| crystal | symmetry | system | experiment | functional | remark | result |
|---|---|---|---|---|---|---|
| calcium aluminum oxide Ca3Al2O6 | I4/mmm | - | - | derived from HSE06, and from the study of doping limits (r2SCAN, against HSE06's band edges) | - | width of the Fermi-level window between the doping limits 3.22 eV |
| gallium titanium nitride GaTi3N2 | P6_3/mmc | - | - | r2SCAN meta-GGA | - | bulk elastic modulus 196 GPa |
| erbium bismuth oxide ErBiO3 | Ibca | - | - | r2SCAN+rVV10 | - | E_f -2.6 eV per atom |
| PrAgAsP | Pnma | - | - | r2SCAN+rVV10 | - | shear modulus 47 GPa; tensile modulus 119 GPa |
| barium samarium molybdenum oxide BaSm2Mo4O16 | C2/c | - | - | DD-RSH-CAM | 4f levels left out | calculated electronic band gap from the dielectric-dependent range-separated hybrid DD-RSH-CAM 6.62 eV |
| Na2SiN2 | Ibam | (010) surface | - | r2SCAN meta-GGA | - | surface energy γ 0.7 J/m² |
| intermetallic NbRh4In3 | Im-3m | - | - | r2SCAN meta-GGA | - | magnetic moment 0.0 Bohr magnetons per atom |
| BaTaO2N | P4/mmm | - | - | HSE06 hybrid DFT | - | calculated lowest direct bandgap 1.53 eV; density 8.83 g/cc; energy relative to competing phases 76 meV per atom |
| nickel niobium selenide NiNb3Se6 | P6_322 | - | - | r2SCAN meta-GGA | - | density 6.77 g/cc; energy relative to competing phases 6 meV per atom; atomisation energy per atom 4.83 eV per atom; D(EF) 0.34 per eV per atom |
| Hf15RhSi16 | Cm | - | - | r2SCAN meta-GGA | - | density 9.97 g/cc; energy relative to competing phases 62 meV per atom; atomisation energy per atom 6.28 eV per atom; D(EF) 0.32 per eV per atom |
| magnesium mercury ruthenium sulfide Mg3Hg12RuS16 | Fmm2 | (331) slab | - | r2SCAN+rVV10 | perhaps lowered by a distortion | surface energy γ 0.5 J/m² |
| samarium bismuth telluride SmBiTe3 | R3m | (01-18) slab | - | r2SCAN+rVV10 | - | surface energy γ 0.5 J/m² |
| potassium silver vanadium selenide K2AgVSe4 | Fddd | - | - | HSE06 hybrid DFT | - | calculated lowest direct bandgap 2.00 eV |
| MoIn15As16 | Fmm2 | - | - | r2SCAN+rVV10 | the magnetic order is undecided | max. atomic moment 1.69 Bohr magnetons; spontaneous magnetization 0.04 T; absolute spin polarisation at the Fermi level 84 %; energy of the lowest non-ferromagnetic order relative to the ferromagnetic state 2 meV per magnetic atom |
| NaBaSn | Pnma | - | - | r2SCAN+rVV10 | - | bulk elastic modulus 21 GPa |
| Al2SiTe | I-42d | - | - | HSE06 with spin-orbit coupling where it matters, at 300 K | - | hole density-of-states effective mass (HSE06) 0.44 m_e |
| copper nickel palladium oxide CuNiPdO4 | Imma | - | - | r2SCAN meta-GGA | - | mean atomic volume 10 Å³/atom |
| intermetallic LaTi2Ir2 | I4/mmm | (105) slab | - | r2SCAN meta-GGA | - | surface energy γ 1.7 J/m² |
| CrCd16Sn15As24P8 | P1 | - | - | r2SCAN+rVV10 | - | shear modulus 26 GPa; tensile modulus 69 GPa |
| YAlGeO5 | Pbam | - | - | DD-RSH-CAM with spin-orbit coupling | - | calculated minimum direct energy gap less the fundamental gap with the dielectric-dependent range-separated hybrid DD-RSH-CAM 0.03 eV |
| intermetallic Fe3Zn | Fm-3m | - | - | r2SCAN meta-GGA | - | bulk elastic modulus 162 GPa |
| D019 WIr3 | - | - | volume 14.35 Å³/atom (diffraction) | DFT (PBEsol) | - | mean atomic volume 14 Å³/atom |
| V36C24N | Pmm2 | NM calculation | - | r2SCAN meta-GGA | - | mean atomic volume 10 Å³/atom |
| lutetium scandium tungsten nitride LuSc15W16N48 | R3 | - | - | r2SCANh | - | magnetic moment 0.0 Bohr magnetons per atom |